## monoclinic Ni10Pd4CoFe (C2/m, No. 12), +1% [010] uniaxial strain, lateral dimensions fixed
HSE03 results
net magnetization: 0.92 Bohr magnetons per atom

## orthorhombic RhNiFe2Ge8 (Immm, No. 71)
PBEsol results
electronic DOS in a window of about ±0.4 eV centered on the Fermi energy: 0.390 states/eV per atom
spin polarisation in the vicinity of the Fermi level: 17.48 %
highest spin magnetic moment among all atomic sites: 0.721 μB

## trigonal ZrIn2Cl6 (P-31m, No. 162)
vdW-DF-cx results
E_f: -1.75 eV per atom

## monoclinic MoZnSe4 (P2/c, No. 13)
PBEsol results
V/N: 21.6 A^3/atom

## orthorhombic lead monoxide, external pressure of 3 GPa
r2SCAN+rVV10 results
lattice parameter a: 5.686 Å
b lattice parameter: 5.303 Å
lattice parameter c: 4.701 Å
mass density: 10.46 g/cm^3
mean nearest-neighbour (NN) spacing: 2.229 Å
shortest center-to-vertex distance in the Pb coordination polyhedron: 2.229 Å
lab value: PbO (Pbcm): a = 5.891, b = 5.489, c = 4.775 Å (diffraction, on the paper's own axes); PbO (massicot (orthorhombic), Pbcm) at ambient pressure: density 9.64 g/cm³

## orthorhombic Ga2STe2 (Imm2, No. 44), biaxially strained by -1.5% in the (100) plane
DSH results
theoretical minimum direct band gap: 2.518 eV

## Ti2MoGe2Si4 (C222), -0.75% biaxial strain in the (100) plane
r2SCAN results
lattice parameter a: 4.770 Å
b lattice parameter: 8.210 Å
lattice parameter c: 6.499 Å
mass density: 5.863 g/cm^3
mean nearest-neighbour (NN) spacing: 2.532 Å
shortest center-to-vertex distance in the Ge coordination polyhedron: 2.570 Å

## Sc4Au3Cu (P4/mmm), -0.75% biaxial strain in the (001) plane
r2SCAN results
lattice parameter a: 3.325 Å
lattice parameter c: 13.53 Å
mass density: 9.261 g/cm^3
mean nearest-neighbour (NN) spacing: 2.885 Å
shortest center-to-vertex distance in the Cu coordination polyhedron: 2.836 Å
distance from Cu to its farthest first-shell neighbor: 2.836 Å

## BaB2GeO6 (R-3)
SevenNet-l3i5 (machine-learned potential) results
V/N: 12.1 A^3/atom

## tetragonal AuCo2Hf2 (P4/mbm, No. 127)
PET-OMat-S (machine-learned potential) results
E_f: -0.46 eV per atom

## orthorhombic InPd4Ni (Cmmm, No. 65), external pressure of 3 GPa
r2SCAN results
net magnetization: 0.18 Bohr magnetons per atom

## tetragonal Au4Ti (I4/m, No. 87), (001) in-plane biaxial strain of +2%, no out-of-plane cell relaxation
r2SCAN+rVV10+SOC results
energy difference ΔE with respect to the unstrained lattice: 14.18 meV per atom
half-trace of the in-plane stress tensor (compression negative): 6.529 GPa

## orthorhombic Zn3BeTeS3 (Ima2, No. 46)
HSE06 results
remark: doubtful: it includes the strain energy of another functional's geometry
energy relative to the ordered R3m structure: 8.415 meV per atom

## Hg4Zn2Se5Te (P3m1)
PET-MAD-S 1.6 (machine-learned potential) results
minimum optical phonon frequency ω_min at the Γ point (imaginary modes negative): 17.80 cm-1

## orthorhombic ordered Mg0.25Cd0.25Zn0.5O (Cmmm, No. 65)
PBEsol results
E_f: -1.59 eV per atom

## orthorhombic CdAu2GeTe4 (Amm2, No. 38)
SCAN results
electronic DOS in a window of about ±0.2 eV centered on the Fermi energy: 0.407 states/eV per atom

## rhombohedral ordered KPbAs0.5P0.5 (R3m, No. 160)
SevenNet-l3i5 (machine-learned potential) results
elastic modulus C44: 3.80 GPa
ν (Hill average): 0.332
polycrystalline longitudinal sound velocity: 2.450 km/s
isotropic aggregate VS: 1.230 km/s
Debye temperature from elastic constants: 125.6 K

## CrTi2NbN4 (Cm), spins parallel
BLYP results
electronic DOS in a window of about ±0.4 eV centered on the Fermi energy: 0.439 states/eV per atom
spin polarisation in the vicinity of the Fermi level: -2.70 %
highest spin magnetic moment among all atomic sites: 2.106 μB

## GdSbSO2 (Cm)
SevenNet-l3i5 (machine-learned potential) results
K0: 48 GPa

## Rb2HfCl4Br2 (C2/m), on the lattice of Cs2HfCl4Br2
r2SCAN results
remark: doubtful
me*: 2.11 mₑ

## rhombohedral KCN (potassium cyanide) (R3m, No. 160), external pressure of 5 GPa
TPSS results
me*: 0.83 mₑ

## trigonal InPbCsCl6 (P312, No. 149), biaxially strained by +0.75% in the (0001) plane
r2SCAN results
V/N: 37.2 A^3/atom

## LuAgS2 (I41md), at 6 GPa
SCAN results
remark: doubtful: the result may have an error that comes from the set-up or the analysis
me*: 0.38 mₑ

## LiPbBr3 (Pm-3m)
PBEsol results
elastic modulus C44: 1.70 GPa
ν (Hill average): 0.360

## rhombohedral Ru5Ta2 (R-3m, No. 166)
GAM results
remark: doubtful: it includes the strain energy of another functional's geometry
E_f: 0.13 eV per atom

## hexagonal Te2Se (P6_3mc, No. 186), uniaxially strained by -1.5% along [0001]
HSE06+D3 results
theoretical minimum direct band gap: 0.888 eV
directionally averaged hole effective mass (harmonic mean): 0.275 mₑ
energy difference ΔE with respect to the unstrained lattice: 0.487 meV per atom
σ (uniaxial, tension positive): -0.306 GPa

## monoclinic Ru2PtCuCo2Si6 (Pm, No. 6)
MACE-MPA-0 (machine-learned potential) results
remark: doubtful: it relaxed to a cell whose proportions differ from the given one's by over 8%
E_f: -0.32 eV per atom

## palmierite-type strontium orthovanadate, +1.5% [1-100] uniaxial strain, lateral dimensions fixed
PBEsol results
remark: doubtful
directionally averaged hole effective mass (harmonic mean): 2.083 mₑ

## Co2Ni3Pt5Cu6 (P1), P1 order with 62% unlike pairs
r2SCAN results
net magnetization: 0.46 Bohr magnetons per atom

## orthorhombic SnCd2HgS4 (Cmmm, No. 65)
SCAN results
remark: doubtful: it includes the strain energy of another functional's geometry
E_f: -0.44 eV per atom

## monoclinic Bi2SbS2 (C2/m, No. 12), biaxially strained by +4.5% in the (001) plane
r2SCAN results
energy difference ΔE with respect to the unstrained lattice: 16.48 meV per atom
half-trace of the in-plane stress tensor (compression negative): 1.889 GPa

## orthorhombic SnTa5 (Cmmm, No. 65)
AM05 results
electronic DOS in a window of about ±0.2 eV centered on the Fermi energy: 0.724 states/eV per atom